Simulation summary

CdCN2 in R-3m, #166, (0001) in-plane biaxial strain of -1% | HSE06 | calculated direct gap E_g,dir: 3.754 eV
HgMg4S2Te3 in R3m, #160 | r2SCAN | calculated direct gap E_g,dir: 0.889 eV
calcium ferrite-type SrSc2O4 | RS-DDH | calculated direct gap E_g,dir: 5.846 eV
K3Sc3Se2STe3 in Cm, -0.8% uniaxial strain along [100] | TASK | calculated direct gap E_g,dir: 2.095 eV
Hf2SnSSe5 in Cm, #8, +2% uniaxial deformation along [010] | r²SCAN+D3(BJ) | calculated direct gap E_g,dir: 0.687 eV
rhombohedral perovskite KNbO3, (11-20) in-plane biaxial strain of -2% | HSE12s | calculated direct gap E_g,dir: 4.517 eV
cesium thallium bromide Cs4TlBr5 in I4, #79, (001) in-plane biaxial strain of +0.5% | HLE16 | calculated direct gap E_g,dir: 5.396 eV
orthorhombic MgSiN2 in Pna2_1, #33 | HSE06 | calculated direct gap E_g,dir: 6.009 eV; vs experiment: MgSiN2 (Pna21): smallest direct gap 6.35 eV (film, optical transmittance)
indium gallium aluminum antimonide In2GaAl2Sb5 in I-4m2, #119 | TPSSh | calculated direct gap E_g,dir: 0.914 eV
stannite Cu2HgGeS4, +1% biaxial strain parallel to (110), zero out-of-plane strain | GAM | calculated direct gap E_g,dir: 0.242 eV; vs experiment: unstrained Cu2HgGeS4 (high-temperature orthorhombic, Pmn21): band gap 1.6 eV
gold aluminum tin sulfide AuAlSnS4 in I-4, #82, lattice parameters set to AgAlSnS4 values | HSE06 | calculated direct gap E_g,dir: 2.161 eV
cesium zinc gallium selenide CsZn2GaSe4 in I222, #23 | HSE06 | calculated direct gap E_g,dir: 2.720 eV | hole effective mass (harmonic mean over directions): 1.123 m0
chalcopyrite AgAlS2 in I-42d, #122, (110) in-plane biaxial strain of +1.2% | HSE06 | calculated direct gap E_g,dir: 3.138 eV | elastic strain energy: 2.019 meV/atom | average in-plane stress (σ_xx + σ_yy)/2 (tensile > 0): 1.285 GPa; vs experiment: unstrained AgAlS2 (chalcopyrite, I-42d): band gap 3.13 eV
Li2MgHgF6 in R3 | QSGW | calculated direct gap E_g,dir: 8.368 eV
γ-GeTe | rVV10 (remark: doubtful: a label or description may not fit the structure that was computed) | calculated direct gap E_g,dir: 0.696 eV
magnesium cadmium zinc oxide Mg2CdZnO4 in R3m, #160 | LDA | calculated direct gap E_g,dir: 1.506 eV
6H-SiC, (11-20) in-plane biaxial strain of +3% | r²SCAN+D3(BJ) | calculated direct gap E_g,dir: 3.340 eV; vs experiment: unstrained SiC (cubic, F-43m): smallest direct gap 6.0 eV (300 K)
Au2HgSiS2Se2 in Fmm2, #42, lattice parameters set to Ag2HgSiS2Se2 values | HSE06 | calculated direct gap E_g,dir: 0.447 eV
CsRbSeF6 in P3m1, #156 | HSE06 | calculated direct gap E_g,dir: 6.158 eV | modulus of rigidity (Hill average): 6.53 GPa | modulus of elasticity (Hill average): 17.67 GPa | VRH Poisson's ratio: 0.353 | polycrystalline longitudinal sound velocity: 2.655 km s⁻¹ | transverse sound velocity v_t of the polycrystalline aggregate: 1.266 km s⁻¹
potassium tantalum oxide KTaO3 in Pm-3m, #221, optimized from Pm-3m input geometry | RS-DDH | calculated direct gap E_g,dir: 4.548 eV; vs experiment: smallest direct gap 4.15 eV (295 K, spectroscopic ellipsometry)
inverse perovskite LiBaF3 | HSE06 | calculated direct gap E_g,dir: 8.786 eV; vs experiment: band gap 9.8 eV
B2PAs in I-42d | r2SCAN | calculated direct gap E_g,dir: 1.573 eV
rubidium gold sulfide RbAuS2 in Pmmm, #47 | TPSS | calculated direct gap E_g,dir: 1.203 eV
Ba6ZrSe5S3 in Fmm2, #42 | RS-DDH | calculated direct gap E_g,dir: 3.368 eV